DFT results

| compound | symmetry | case | theory | remark | valence band maximum below the vacuum level [eV] | experiment |
|---|---|---|---|---|---|---|
| t-zirconium(IV) oxide | - | (100) facet, film 5.4 angstroms in thickness | PBE0@PBE | - | 6.3 | - |
| zinc monoxide (ZnO) | F-43m | (110) facet, film 9.8 angstroms in thickness | GGA-PBE | - | 6.0 | ZnO (P63mc): ionisation energy 7.7 eV (hole-blocking layer, quoted as HOMO level) |
| ZnTiO2Cl2 | - | S substituting for Cl (next to 2 Ti) in a sheet, 1 in 8 | GGA-PBEsol | doubtful | 7.5 | - |
| KScO2 | R-3m | (11-20) facet, film 7.9 angstroms in thickness | GGA-PBEsol | - | 3.5 | - |
| ordered Sc2Se0.5Te2.5 | Cm | sheet, 1L nanosheet | HSEsol | - | 5.8 | - |
| AlBAsSb | R3m | (11-20) facet, film 3.9 angstroms in thickness | r2SCAN meta-GGA | - | 5.4 | - |
| gallium monophosphide (GaP) | R-3m | (0001) facet, film 6.4 angstroms in thickness | HSE06@PBE | - | 5.3 | GaP (F-43m): ionisation energy 6.01 eV |
| HgZnS2 | P3m1 | (11-20) surface, 3.9 Å film | HSE06@PBE | - | 6.8 | - |
| InGa2AlSb4 | P3m1 | (11-20) facet, film 8.8 angstroms in thickness | HSE06+D3(BJ) | - | 5.2 | - |
| ordered GeS0.5Se0.5 | Pmc21 | sheet, N = 2 layers | rev-vdW-DF2 | doubtful | 4.9 | GeS0.5Se0.5 (alloy, Pnma): ionisation energy 5.6 eV (XPS) |
| strontium dichloride (SrCl2) | Pnnm | (100) facet, film 13.2 angstroms in thickness | r2SCAN+D3(BJ)-ATM | - | 7.8 | - |
| GaAlO3 | - | (0001) film, thickness ≈ 9 Å, Y substituted for the outermost Ga | GGA-PBE | - | 2.2 | - |
| orthorhombic tridymite (silicon(IV) oxide) | C2221 | (110) facet, film 4.4 angstroms in thickness | GGA-PBE | - | 8.5 | SiO2 (amorphous): ionisation energy 9.4 eV |
| rhombohedral diantimony triselenide | - | sheet, N = 3 layers | r2SCAN+D4 | - | 5.3 | Sb2Se3 (orthorhombic, Pbnm setting, Pnma): ionisation energy 5.13 eV ((100) face, XPS valence band edge and secondary electron cut-off) |
| zirconium orthogermanate (ZrGeO4) | Cmmm | (010) facet, film 10.1 angstroms in thickness | HSE06@PBE | - | 8.2 | - |
| MgScAlO4 | R3m | (11-20) surface, 6.5 Å film | revPBE | - | 5.6 | - |